* MnHg (#221), on the lattice of MnPd: DFT-PBE (remark: without LO-TO splitting) highest optical phonon frequency at Γ 214 cm⁻¹
* Ti4CoSi (P4/mcc): DFT-PBE highest spin moment of any atom 0.000 μB
* BaGe (#63): DFT (LDA) B_0 36 GPa
* NiAgCu2 (#119), +1.2% uniaxial strain along [110]: DFT (r2SCAN) calculated VBM–CBM gap 0.00 eV
* Hf2TaSe6 (#164): vdW-DF cell volume per atom 27.1 Å3/atom
* anatase-type ZrO2 (I41/amd): DFT-PBEsol cell volume per atom 14.1 Å3/atom; vs measured: ZrO2 (P21/c): volume = 11.73 Å³/atom (298 K, diffraction)
* NiLiF3 (#221): DFT-PBEsol (remark: doubtful) density 3.552 g/cm³, mean NN distance 2.088 angstrom, lattice parameter a 3.856 angstrom, mean distance between the lithium site and the 12 closest atoms 2.727 angstrom
* arsenopyrite FeAsS, +1% biaxial strain in the (100) plane: PET-MAD-S 1.6 (machine-learned potential) cell volume per atom 14.5 Å3/atom; vs measured: unstrained FeAsS (P21/c): volume = 14.62 Å³/atom (diffraction)
* NiRu3Si8 (#221): vdW-DF-C09 cell volume per atom 14.8 Å3/atom
* Ge2InSb3Te4Se4 (#8): PET-OMAD-S (machine-learned potential) cell volume per atom 28.0 Å3/atom
* Sc6InN7 (#166), +1.5% biaxial strain in the (0001) plane: DFT-PBEsol out-of-plane strain normal to (0001) -0.724 %
* TaVC2 (#123): PET-OMat-S (machine-learned potential) cell volume per atom 10.3 Å3/atom
* Co2Ti2SiGe (#187), on the lattice of Co2Ni2SiGe: DFT-PBEsol density of states within about 0.2 eV of the Fermi energy 1.013 states/eV per atom, spin polarization ratio near the Fermi energy -1.23 %, highest spin moment of any atom 0.614 μB
* CuSnF6 (R-3), +1% uniaxial strain along [0001]: DFT-PBE density of states within about 0.2 eV of the Fermi energy 0.514 states/eV per atom, spin polarization ratio near the Fermi energy -100 %, highest spin moment of any atom 0.756 μB
* AgPbAs (#131): DFT (LDA) density of states within about 0.2 eV of the Fermi energy 0.253 states/eV per atom
* TlCu7O4 (#10): MACE-MPA-0+D3(BJ) (machine-learned potential) lowest zone-center optical phonon frequency (negative if imaginary) 36.58 cm⁻¹
* MoAs2 (C2/m): DFT (r2SCAN) cell volume per atom 17.0 Å3/atom; vs measured: MoAs2 (C2): volume = 16.77 Å³/atom (diffraction)
* TiSiO4 (#216): HSE03 calculated lowest direct band-gap energy E_dir 5.670 eV
* Mo2RhPt (#156): MACE-MPA-0 (machine-learned potential) (remark: without LO-TO splitting) highest optical phonon frequency at Γ 198 cm⁻¹
* B2 RuTi (Pm-3m): DFT (LDA) density of states within about 0.2 eV of the Fermi energy 0.263 states/eV per atom, average Fermi velocity 7.074 10⁵ m/s
* YSc2InN4 (P2/m), +1% uniaxial strain along [001], other dimensions held: DFT (r2SCAN) electron band mass 0.33 mₑ
* RhCuAl2 (#10): DFT-PBE transverse sound velocity v_t of the polycrystalline aggregate 2.956 km s⁻¹, Debye temperature from elastic constants 409.0 K
* RuB2-type OsB2, at 4 GPa: SevenNet-0 (machine-learned potential) cell volume per atom 9.2 Å3/atom; vs measured: OsB2 (Pmmn) at ambient pressure: volume = 9.14 Å³/atom (diffraction)
* Pt2PdNiSi4 (#6), at 16 GPa: DFT (LDA) density of states within about 0.2 eV of the Fermi energy 0.252 states/eV per atom